DFT results

According to PBEsol, the Mn-Fe-Co compound MnFe14Co in Cmmm (+1% uniaxial deformation along [100]) has a theoretical band gap of 0.00 eV.
According to r2SCAN, cubic ZnO2 (-3% uniaxial deformation along [111]) has a volume of 9.6 Å³/atom.
According to PET-MAD-S 1.6 (machine-learned potential), sodium barium lanthanum bromide (NaBaLaBr6) in P3 has a volume of 30.7 Å³/atom.
According to HSE06, Y5Mo2O12 in C2/m (+3% uniaxial strain along [100]) has a net moment of 0.05 μB/atom.
According to optB88-vdW, W2Mo2P5As3 in Cm has a theoretical band gap of 0.00 eV.
According to r²SCAN0, ordered Sr0.5Ca0.5PbTe2 in Imma has a theoretical smallest direct gap of 3.310 eV.
At the HSE06 level, gold tin phosphide (Au2SnP2) in P-3m1 shows a theoretical band gap of 0.00 eV.
At the mTASK level, SrMg2NiF8 in P2/m (spins parallel) shows a largest spin moment on one atom of 1.853 μB.
According to PBEsol, ordered Ta0.5Nb0.5C in P-6m2 (pressure: 5 GPa) (remark: without LO-TO splitting) has a top optical phonon of 760 cm-1.
At the LDA level, Hf5TaSiC3 in P3m1 shows an energy of formation of -0.56 eV/atom.
At the r²SCAN+D3(BJ) level, C10H5ClS3 in P-1 shows a volume of 13.2 Å³/atom.
According to PBEsol, cesium ytterbium fluoride (CsYbF3) in Pm-3m has an onset of strong absorption (10 per μm) of 8.317 eV, a reflectance at 589 nm of 5.717 %, a refractive index at 589 nm of 1.629, an extinction coefficient at 589 nm of 0.000, a refractive index at 193 nm of 1.805 and an extinction coefficient at 193 nm of 0.000.
According to SG4, ordered Sn0.5Si6.5Pb in P-42m has a shear modulus (Hill average) of 42.71 GPa, a Young's modulus (Hill average) of 108.4 GPa, an elastic constant C11 of 120.4 GPa, an elastic constant C12 of 56.85 GPa, an elastic constant C13 of 56.64 GPa and an elastic constant C33 of 121.2 GPa.
At the HISS+SOC level, the Nb-Ni-Ag compound Nb6NiAg in Pm-3 shows a theoretical band gap of 0.00 eV.
According to PBEsol+DMFT, the Co-Pd-Ni compound Co3PdNi4 in C2/m ((100) in-plane biaxial strain of -1%) has a largest lasting moment of a d shell in the paramagnet of 1.248 μB, a largest instantaneous moment of a d shell of 1.746 μB and a mass enhancement of the quasiparticles of 2.647.
At the PBEsol level, SrTaNO2 in Pmc2_1 (-2% uniaxial deformation along [010]) shows an onset of strong absorption (10 per μm) of 2.584 eV, a reflectance at 589 nm of 24.44 %, a refractive index at 589 nm of 2.904, an extinction coefficient at 589 nm of 0.361, a refractive index at 193 nm of 1.701 and an extinction coefficient at 193 nm of 1.200.
According to r2SCAN, lithium yttrium bromide (LiYBr4) in P2/m has a theoretical smallest direct gap of 3.569 eV.
According to LAK, the Ta-Pt-Pd compound TaPt2Pd in Pmmn has a reflectance at 589 nm of 53.49 %, a refractive index at 589 nm of 4.387, an extinction coefficient at 589 nm of 2.950, a refractive index at 193 nm of 1.248 and an extinction coefficient at 193 nm of 2.312.
According to GLLB-SC, PbMg2SeTe2 in Cm has a hole mass (harmonic mean over directions) of 0.788 m_e.
At the vdW-DF2 level, lanthanum nickel gallium oxide (La2NiGaO6) in C2/m (FM ordering) shows a net moment of 0.10 μB/atom.
At the PBEsol+DMFT level, the La-Fe compound LaFe in Cmcm (at the lattice parameters of LaPd) shows a largest lasting moment of a d shell in the paramagnet of 1.934 μB, a largest instantaneous moment of a d shell of 2.442 μB and a mass enhancement of the quasiparticles of 3.772.
At the SevenNet-0 (machine-learned potential) level, the Ti-V-Rh compound Ti2V3Rh in R-3m (remark: without LO-TO splitting) shows a top optical phonon of 258 cm-1.
According to HSE06, U2N2Te in I4/mmm (remark: doubtful) has a theoretical band gap of 0.45 eV.
According to PBEsol, chromium tungsten titanium carbide (Cr3WTi2C6) in C2/m (-4.5% uniaxial deformation along [010]) has a net moment of 0.15 μB/atom.
At the r2SCAN level, the Eu-Cu-Al compound EuCu2Al in R-3m shows a volume of 19.9 Å³/atom.
According to HSE12, cyclododecasulfur (S) ((010) in-plane biaxial strain of +2.4%) has a theoretical smallest direct gap of 3.738 eV.
At the LAK level, the Ta-Ni-Al compound TaNi4Al5 in P4/mmm ((001) in-plane biaxial strain of +0.5%) shows a density of states within about 0.2 eV of the Fermi level of 0.394 states/eV per atom.
At the MACE-MPA-0 (machine-learned potential) level, LaPd3B in Pm-3m shows a volume of 17.1 Å³/atom. When it is measured, the volume is 15.13 Å³/atom (diffraction).
According to PBEsol, the Lu-Cr-Rh compound LuCrRh6 in P4/mmm has a lowest optical phonon at the zone centre (negative if imaginary) of 87.41 cm⁻¹.
At the LAK level, Ag2MnSO6 in R3 shows a mean electron mass of 0.65 m_e.
According to SOGGA, Cd5HgSe4Te2 in P3m1 has an energy of formation of -0.38 eV/atom.
At the MS0 level, GeSi6C in Amm2 shows a reflectance at 589 nm of 31.66 %, a refractive index at 589 nm of 3.569, an extinction coefficient at 589 nm of 0.119, a refractive index at 193 nm of 1.561 and an extinction coefficient at 193 nm of 2.959.